Calculated properties

SCAN predicts that alpha-tin has a density of states within about 0.2 eV of the Fermi level of 0.080 states/eV per atom. PBE+D3(BJ) gives AgGa (space group P-6m2) (remark: doubtful) a density of states within about 0.2 eV of the Fermi level of 0.251 states/eV per atom. PBEsol gives Be (beryllium) (space group P6₃/mmc, hexagonal) (remark: without LO-TO splitting) a top optical phonon of 696 cm⁻¹. LDA predicts that cubic zinc telluride (-0.5% biaxial strain in the (001) plane) has a mean electron mass of 0.09 electron masses. When unstrained ZnTe (F-43m) is measured, the electron mass is 0.13 m_e. PET-OMAD-S (machine-learned potential) gives SrMg₂Si₂ (space group P3̄m1, trigonal) a shear modulus (Hill average) of 12.55 GPa, a Young's modulus (Hill average) of 34.02 GPa, an elastic constant C11 of 58.18 GPa, an elastic constant C12 of 36.57 GPa, an elastic constant C13 of 32.40 GPa and an elastic constant C33 of 41.75 GPa. r2SCAN predicts that fcc silver has a bulk modulus of 104 GPa. Measurements on Ag (Fm-3m) find a bulk modulus of 100.7 GPa (fcc). LDA gives body-centered cubic lithium (-2.25% biaxial strain in the (111) plane) a resistivity times mean free path, ρλ (in the basal plane) of 9.139 10⁻¹⁶ Ω m², a resistivity times mean free path, ρλ (along c) of 9.307 10⁻¹⁶ Ω m², an energy relative to the unstrained cell of 1.990 meV/atom and a mean in-plane stress, positive in tension of -0.857 GPa. PBE gives Ti₂PtAl (space group P3m1, trigonal) (on the lattice of Ti2CuAl) (remark: doubtful) a mean Fermi velocity of 2.643 10⁵ m/s. PET-OMat-S (machine-learned potential) predicts that cubic Laves phase HfZn₂ (+1.6% biaxial strain in the (001) plane) has an energy relative to the unstrained cell of 5.173 meV/atom and a mean in-plane stress, positive in tension of 3.044 GPa. PBE predicts that wurtzite CdSe (space group P63mc) (at 2 GPa) has a mean electron mass of 0.06 electron masses. Experiment gives CdSe (P63mc) at ambient pressure an electron mass of 0.13 m_e (at Γ). LDA predicts that body-centered cubic vanadium has a density of states within about 0.2 eV of the Fermi level of 1.676 states/eV per atom, a mean Fermi velocity of 4.204 10⁵ m/s, a shear modulus (Hill average) of 31.36 GPa, a Young's modulus (Hill average) of 89.56 GPa, an elastic constant C11 of 308.3 GPa and an elastic constant C12 of 156.9 GPa. Experiment gives it a shear modulus of 46.7 GPa (A2), a Young's modulus of 125 GPa, a C11 of 229 GPa (bcc) and a C12 of 119 GPa (single crystal, 300 K). PBEsol predicts that fcc calcium (space group Fm3̄m, cubic) (+2% biaxial strain in the (111) plane) has a resistivity from phonons at 300 K (in the basal plane) of 8.366 μΩ cm and an electrons' mean free path at 300 K of 18.67 nm. In experiments on unstrained Ca (Fm-3m), the resistivity is 3.5 μΩ cm (293 K). PBEsol gives TaVN2 (space group P-6m2) a resistivity times mean free path, ρλ (mean over directions) of 19.15 10⁻¹⁶ Ω m², a resistivity times mean free path, ρλ (in the basal plane) of 21.62 10⁻¹⁶ Ω m², a resistivity times mean free path, ρλ (along c) of 15.59 10⁻¹⁶ Ω m², a Poisson's ratio (Hill average) of 0.249, a longitudinal speed of sound in a polycrystal of 7.410 km/s and a transverse speed of sound in a polycrystal of 4.283 km/s. PET-OMat-S (machine-learned potential) predicts that theta-TaN (space group P-6m2) has a lowest optical phonon at the zone centre (negative if imaginary) of 502.5 cm⁻¹. PBEsol gives PtS (platinum(II) sulfide) (space group P4₂/mmc, tetragonal) (remark: doubtful) a hole mass (harmonic mean over directions) of 0.332 m_e. vdW-DF-C09 predicts that InSb (indium antimonide) (space group F4̄3m, cubic) (on the lattice of GaSb) (remark: without LO-TO splitting) has a top optical phonon of 225 cm⁻¹. In the lab, unstrained InSb (zinc blende, F-43m) shows a highest zone-centre phonon of 180 cm⁻¹ (Raman spectroscopy).